| compound | space group | case | method | remark | result | expt. |
|---|---|---|---|---|---|---|
| Ca3NiMnO6 | R-3c | - | mTASK | not the ground state | largest local spin magnetic moment μ_spin 3.064 Bohr magnetons | ordered moment 2.2 μB (for Mn, neutron powder diffraction) |
| GaCoF₆ | R3̄ | - | TM | doubtful: it includes the strain energy of another functional's geometry | ΔE_f -2.24 eV atom⁻¹ | - |
| F | Cmce | - | rev-vdW-DF2 | - | cell volume per atom 14.8 A^3/atom | - |
| YTaN₂O | Ima2 | - | r2SCAN | - | cell volume per atom 12.4 A^3/atom | - |
| TiPd2Ag4 | C2/m | - | r2SCAN | - | a-axis length 9.556 Å; b lattice parameter 3.726 Å; cell parameter along the c axis 6.466 Å; density ρ 10.05 g/cm³; mean nearest-neighbor separation 2.716 Å; ∠(a, c) of the conventional cell 96.42 deg | - |
| Mg₃Zn₃S₂Se₄ | P3m1 | at 2 gigapascals | r2SCAN | - | cell volume per atom 22.5 A^3/atom | - |
| Pb2HgS2Te | Cm | - | PBEsol | doubtful | mean high-frequency relative permittivity 16.77; n_avg (long-wavelength limit, mean over directions) 4.096 | - |
| CsScMnBr₆ | P312 | - | PBEsol | doubtful | hole eff. mass (directional harmonic avg.) 3.847 m_e | - |
| BeAg₂GeTe₃S | P1 | - | rSCAN | - | hole eff. mass (directional harmonic avg.) 0.235 m_e | - |
| 6R-tantalum diselenide | - | at 3 gigapascals | r²SCAN+D3(BJ) | - | electronic DOS in a window of about ±0.2 eV centered on the Fermi energy 0.554 states/eV per atom | - |
| Ba₂Mg₄Si₃GeO₁₄ | Pm | - | PBEsol | - | m_e* 0.44 m_e | - |
| Ac2SH4 | R-3m | - | PBEsol | - | hole eff. mass (directional harmonic avg.) 0.364 m_e; polycrystalline shear modulus in the Voigt-Reuss-Hill approximation 40.35 GPa; VRH-averaged elastic modulus E 101.7 GPa; elastic constant C11 147.0 GPa; elastic constant C12 45.97 GPa | - |